Computed values

Calculations on indium(III) antimonide (Pmmn) (+1% equibiaxial strain in (100), other strain components zero) with PBE yield a theoretical electronic band gap of 0.00 eV. When unstrained InSb (zincblende, F-43m) is measured, the band gap is 0.18 eV (298 K). With PBEsol, we obtain for NbMo (Pm-3m) a K$_{0}$ of 234 GPa. With revPBE, we obtain for LuNi$_{5}$ (P6/mmm) (+1.2% biaxial strain parallel to (11$\bar{2}$0)) a net spin moment of 0.23 Bohr magnetons per atom. With LDA, we obtain for ordered W$_{0.25}$Mo$_{0.75}$S$_{2}$ (P$\bar{6}$m2) ([11$\bar{2}$0] axis strained uniaxially by -0.75%) a theoretical min. direct gap of 1.581 eV. Calculations on ordered Sn$_{0.375}$Si$_{0.625}$ (Pm) with GFN1-xTB (tight binding) yield a volume of 25.6 Å^3/atom. With PBEsol, we obtain for Ti$_{4}$GaC$_{2}$Bi (P$\bar{6}$m2) a N(E) within ~0.2 eV of E$_{F}$ of 0.475 states/eV per atom. Calculations on a two-dimensional (2D) nanosheet of In$_{6}$TeS$_{5}$ (-0.75% uniaxial strain along the shortest lattice vector) with r²SCAN+rVV10 yield a theoretical min. direct gap of 2.505 eV. With SevenNet-l3i5 (machine-learned potential), we obtain for TaPbSe2 (P-6m2) (-1% uniaxial strain along [11-20]) (remark: without LO-TO splitting) an ω$_{max}$(Γ) of 255 cm⁻¹. With PBE, we obtain for lithium metagermanate (Cmc2$_{1}$) a theoretical electronic band gap of 3.61 eV. Experimentally, it has an optical gap of 6.0 eV. Calculations on Mg2TiSiO6 (R3) (-2.4% uniaxial strain along [0001]) with MACE-MPA-0 (machine-learned potential) yield a strain energy E$_{s}$ of 4.680 meV per atom and a σ$_{uniaxial}$ (tensile > 0) of -6.416 GPa. Calculations on Sn$_{4}$C$_{3}$Ge (P$\bar{4}$3m) with HSE06 yield a theoretical electronic band gap of 0.00 eV. Calculations on Pb$_{3}$Se$_{2}$Te (C2/m) (Immm ordered phase) with GFN1-xTB (tight binding) yield an energy relative to the C2/m ordering of 16.95 meV per atom. With LDA, we obtain for Ru$_{3}$Al (Fm$\bar{3}$m) (in the Cu$_{3}$Al lattice) (remark: without LO-TO splitting) an ω$_{max}$(Γ) of 399 cm⁻¹. Calculations on B$_{13}$Si$_{2}$ (R$\bar{3}$m) with PET-OMAD-S (machine-learned potential) yield an elastic stiffness c44 of 75.19 GPa, a Voigt-Reuss-Hill Poisson ratio ν$_{VRH}$ of 0.234, a polycrystalline longitudinal sound velocity of 10.40 km/s, a transverse wave speed c$_{T}$ in a polycrystalline solid of 6.128 km/s and a θ$_{D}$^el of 972.0 K. With rev-vdW-DF2, we obtain for Si2O3H2 (R-3) (remark: doubtful) a m$_{h}$* (harmonic average over directions) of 6.612 m_e. Calculations on Zr$_{2}$Ti$_{4}$NbN$_{7}$ (R$\bar{3}$m) (at a pressure of 12 GPa) with rSCAN yield a N(E) within ~0.4 eV of E$_{F}$ of 0.374 states/eV per atom.